DFT results

Task: estimate the r2SCAN+rVV10 result for C14H24N2NiO15P4 [C2/c] (-2% biaxial strain in the (001) plane).
Answer: net moment 0.03 μB per atom

Task: estimate the HSE06 result for LiSmS2 [R-3m].
Answer: net moment 1.25 μB per atom

Task: estimate the HLE17 result for Cr2TaHfC4 [R-3m, rhombohedral].
Answer: net moment 0.57 μB per atom

Q: What does r²SCAN give for Co3Ir [Imm2, orthorhombic] (+0.8% biaxial strain parallel to (001))?
A: The net moment is 1.45 μB per atom.

Q: What does r²SCAN give for Ag5Ni3 [Cmmm, orthorhombic] (ferromagnetic) (remark: doubtful)?
A: The net moment is 0.12 μB per atom.

As measured, Cu2USi2 (I4/mmm) has a saturation moment per atom of 0.35 μB (single crystal, 2 K, magnetisation).
Task: estimate the optB88-vdW result for Cu2USi2 [I4/mmm, tetragonal].
Answer: net moment 0.00 μB per atom

Task: estimate the TPSS result for Au2Pd9Cr [I4/mmm, tetragonal] (remark: doubtful).
Answer: net moment 0.27 μB per atom

Q: What does r²SCAN give for beta-O [R-3m, rhombohedral] (biaxially strained by +2% in the (0001) plane, cell otherwise fixed)?
A: The net moment is 1.00 μB per atom.

Q: What does WC give for NiCo3 [P-6m2, hexagonal]?
A: The net moment is 1.38 μB per atom.

Q: What does r²SCAN give for Pt7Mn [I4/mmm, tetragonal] (uniaxial strain ∥ [110]: +1%)?
A: The net moment is 0.67 μB per atom.

Q: What does r²SCAN give for Sc6IrCo5 [Cmmm] (+4.5% uniaxial strain along [001])?
A: The net moment is 0.12 μB per atom.

Task: estimate the LDA result for Ta2Mn2CSi2 [I4/mmm, tetragonal].
Answer: net moment 0.13 μB per atom

Task: estimate the GGA-PBEsol result for UNa2Br6 [Fm-3m, cubic].
Answer: net moment 0.22 μB per atom

Experimentally, Ni2MnGa (phase not stated) at ambient pressure has a saturation moment per atom of 1.04 μB (ground-state moment).
Task: estimate the GGA-PBEsol result for Ni2MnGa [I4/mmm] (at 15 GPa).
Answer: net moment 0.98 μB per atom

Task: estimate the r²SCAN result for Cu4Cr [P-1, triclinic] (remark: not the ground state).
Answer: net moment 0.00 μB per atom

Q: What does GGA-PBEsol give for CuGdSTe [R-3m, rhombohedral]?
A: The net moment is 1.75 μB per atom.